First-principles data

r²SCAN predicts that germanium (dopant: gallium, concentration: 10^20.18 atoms/cm³, growth temperature: 600 °C) (remark: an upper limit) has a base-10 logarithm of the compensating charge per cubic centimeter of 12.
r²SCAN predicts that BAs with 10^19.34 beryllium dopant atoms per cubic centimetre, synthesized at 875 °C with the anion share set to 1 (remark: an upper limit) has a base-10 logarithm of the compensating charge per cubic centimeter of 12.
r2SCAN predicts that In2O3: In2O3 with 4 O added, in charge state −2, structure 5d70bd has an energy referenced to the starting point of -0.14 eV.
PBEsol predicts that ZrO2: monoclinic ZrO2 with 1 N and 3 H added, and 2 O removed, in charge state +2, structure 532877 has an energy referenced to the starting point of -0.63 eV.
r2SCAN predicts that Ba3V2O8 (R-3m) has a magnetic moment of 0.00 μB per atom.
PBE gives a Σ5(210) Cu bicrystal with Y at the boundary a work of separation W_sep of 2.45 J m-2, a segregation energy E_seg of -1.58 eV per solute, an embrittlement potency of -0.269 eV per solute and a segregation energy of the most weakly bound solute of -1.58 eV.
r²SCAN+rVV10 gives a Cs₂Cd₂O₃(112̄) slab (C2/m) a surface energy per unit area of 0.61 J m-2.
r2SCAN predicts that PaO(PO₄) (C2/c) has a ρ of 5.14 g/cm3, an E_compound − E_competing phases of -128 meV atom⁻¹ and a cohesive energy E_c of 6.58 eV/atom.
r2SCAN gives SrAgSF (P4/nmm) a volume per atom of 18.8 Å^3/atom.
HSE06 predicts that Cs₃Tl₂Cl₉ (P3̄m1) has a computed energy band gap of 1.86 eV.
r²SCAN+rVV10 predicts that Pt3Ge (R-3c) (no spin) has a volume per atom of 15.1 Å^3/atom.
PBE predicts that KLiIr4Si4 (P4/mmm) has a volume per atom of 18.6 Å^3/atom.
PBE gives a BaAlSi(101̄1) slab (P6₃/mmc) a work function Φ of 3.09 eV.
r²SCAN+rVV10 gives an aragonite-type LaBO₃(101) slab a surface energy per unit area of 1.00 J m-2.
GW (G₀W₀@r²SCAN) gives double perovskite Sr₂YTaO₆ a computed energy band gap of 6.15 eV. As measured, it has a band gap of 4.7 eV (powder, diffuse reflectance).
r²SCAN+rVV10 gives KAlTe2 (I4/mcm) a magnetic moment of 0.00 μB per atom.
HSE (33% exact exchange) defect energies in mass action predicts that 30% GaAs-alloyed GaP:Be (N_Be = 10^16.6 cm⁻³, T_growth = 750 °C, anion share = 0.4) (remark: an upper limit) has a base-10 logarithm of the compensating charge per cubic centimeter of 12.
r2SCAN gives NaVO₂(OH)₂ (Fdd2) a computed lowest direct bandgap of 3.88 eV.
r2SCAN predicts that a La₃Mg₄Ge₄(121) slab (Immm) has a work function Φ of 3.52 eV.
r2SCAN predicts that Cu₃Zn₂S₄ (Pm) (no spin) has a ΔE_f of -0.56 eV/atom.
PBE predicts that CsCaPd₄As₄ (P4/mmm) has a ρ of 6.45 g/cm3, a cohesive energy E_c of 3.51 eV/atom and an electronic DOS g(E_F) of 0.57 per eV per atom.
r2SCAN predicts that a tetragonal LaPt₂Ge₂(100) slab has a work function Φ of 4.06 eV.
r2SCAN predicts that a BaPtTl(211) slab (P4/nmm) (remark: perhaps lowered by a distortion) has a surface energy per unit area of 0.46 J m-2.
r2SCAN gives Y₄Mg₄H (P4/mmm) a volume per atom of 24.3 Å^3/atom.